RhAuSn₂ [P3̄m1] by r²SCAN -> formation enthalpy -0.3 eV atom⁻¹
NaCaAlTeO₆ [R3] by HSE06 -> V/N 11 Å³/atom
Y₂₆Ni₅Co₉Si₁₃I₂₅ [R3] by r²SCAN -> V/N 28 Å³/atom
Ta₂Se [P4/nmm] by r2SCAN+D4 -> V/N 19 Å³/atom [experiment: volume = 18.67 Å³/atom (diffraction)]
MgHf7O6N6 [Pa-3] by r²SCAN -> shear modulus μ 102 GPa, E-modulus 265 GPa
V₂₄Si₂₄SbAs₂₂Te (001) [P4mm] by RPBE -> H adsorption energy (RPBE) 0.03 eV, DFT-RPBE OH adsorption energy 0.35 eV, energy of adsorption of H minus that of OH using the Hammer–Hansen–Nørskov revised PBE (RPBE) functional -0.33 eV
MgGeS₂ [R3̄m] by HSE06 with spin-orbit coupling -> HSE06 direct–fundamental gap difference including SOC 0.31 eV, HSE06 band gap reduction due to spin-orbit coupling 0.00 eV
KNa3GeNb2TeO12 [R3] by r²SCAN -> V/N 13 Å³/atom
ThAuH [Cmcm] by r²SCAN -> theoretical density 13.24 g cm⁻³, energy relative to competing phases -37 meV per atom, cohesion energy 4.59 eV atom⁻¹, N(EF) 0.48 per eV per atom
Mg₂Ir₃Te₆ [P3̄1m] by PBEsol -> theoretical density 8.98 g cm⁻³, energy relative to competing phases 138 meV per atom, N(EF) 0.38 per eV per atom
Zr2CN [P63/mmc], (10-11) surface by r²SCAN -> γ_surf 2.1 J m⁻²
La3TaSeS6 [P63], Ca on La's site by the study of a defect (r2SCAN, along one configuration coordinate) -> width of the acceptor-related luminescence band at room temperature 0.38 eV, Huang-Rhys factor of the defect 21.4